Simulation summary

| formula | space group | case | functional | remark | result | experiment |
|---|---|---|---|---|---|---|
| CaNbO6Sb | Cm | - | WC | doubtful | hole mass (harmonic mean over directions) 2.402 m_e | - |
| Cu2LaO4Y | P-6m2 | 2 + 2 superlattice | SevenNet-l3i5 (machine-learned potential) | - | bulk modulus 107 GPa | - |
| Ni3Pb | Pm-3m | on the lattice of Pt3Pb | HISS | - | magnetic moment 0.5 μB per atom | - |
| AgAl2LiSeTe3 | Cm | - | PBEsol | doubtful | mean electronic relative permittivity 7.254; long-wavelength refractive index (mean over directions) 2.693 | - |
| Zn5STe4 | Imm2 | - | PET-OMAD-S (machine-learned potential) | - | lowest optical phonon at the zone centre (negative if imaginary) 43.16 cm⁻¹ | - |
| C2LaRu | Cmcm | - | optB88-vdW | doubtful: it includes the strain energy of another functional's geometry | formation energy -0.2 eV per atom | - |
| HgSTe4Zn4 | R3m | - | MACE-MPA-0 (machine-learned potential) | - | volume 29 Å³ per atom | - |
| Al2RhRu3Ti2 | I-4m2 | - | r2SCAN | - | density of states within about 0.2 eV of the Fermi level 0.467 states/eV per atom | - |
| Rb2TaSCl5 | I4mm | - | PBEsol | - | shear modulus (Hill average) 6.85 GPa; Young's modulus (Hill average) 17.49 GPa; elastic constant C11 27.17 GPa; elastic constant C12 5.68 GPa; elastic constant C13 8.63 GPa | - |
| Ag2Hg2P2Se5S3 | P1 | - | r2SCAN+SOC | doubtful: it includes the strain energy of another functional's geometry | formation energy -0.2 eV per atom | - |
| YHBrI | P63mc | +1% uniaxial strain along [0001] | r2SCAN+D3(BJ) | - | lowest optical phonon at the zone centre (negative if imaginary) 14.98 cm⁻¹ | - |
| MgSe2 | Pnnm | - | r2SCAN | - | volume 23 Å³ per atom | - |
| Cl2I2InNaRb2 | P2/m | - | HSE06 | - | calculated band gap 4.0 eV | - |
| ordered Mg0.25Zn0.75Te | Pm | - | HSE06 | - | calculated smallest direct gap 2.261 eV | Mg0.25Zn0.75Te (alloy, F-43m): band gap = 2.4 eV (UV-vis-NIR transmittance) |
| ClHIK | Pm | - | r2SCAN | - | shortest distance from K to its first shell of neighbours 3.296 Å; longest distance from K to its first shell of neighbours 3.540 Å | - |
| AuP2Si | P-4m2 | - | RPA@r2SCAN | - | formation energy 0.0 eV per atom | - |